We ran HSE06 on TlScF6 (R-3, #148) (P = 10 GPa) and found that its lattice constant a is 4.868 Å, its lattice constant c is 14.67 Å, its density is 6.013 g/cm³, its mean distance to the nearest neighbour is 2.003 Å, its shortest distance from Sc to its first shell of neighbours is 1.986 Å and its longest distance from Sc to its first shell of neighbours is 1.986 Å. We ran r2SCAN on AlBP2 (R3m, #160) and found that its lattice constant a is 3.525 Å, its lattice constant c is 17.83 Å, its density is 2.589 g/cm³, its mean distance to the nearest neighbour is 2.083 Å, its shortest distance from Al to its first shell of neighbours is 2.262 Å and its longest distance from Al to its first shell of neighbours is 2.367 Å. We ran r2SCAN on pyrite-type SnN2 and found that its lattice constant a is 5.087 Å, its density is 7.404 g/cm³, its mean distance to the nearest neighbour is 1.722 Å and its mean distance from N to its nearest neighbour is 1.483 Å. When it is measured, a = 5.068 Å. We ran r2SCAN on MgAs2 (I4_122, #98) (P = 4 GPa) and found that its lattice constant a is 7.689 Å, its lattice constant c is 4.524 Å, its density is 4.325 g/cm³, its mean distance to the nearest neighbour is 2.497 Å, its shortest distance from As to its first shell of neighbours is 2.450 Å and its longest distance from As to its first shell of neighbours is 2.593 Å.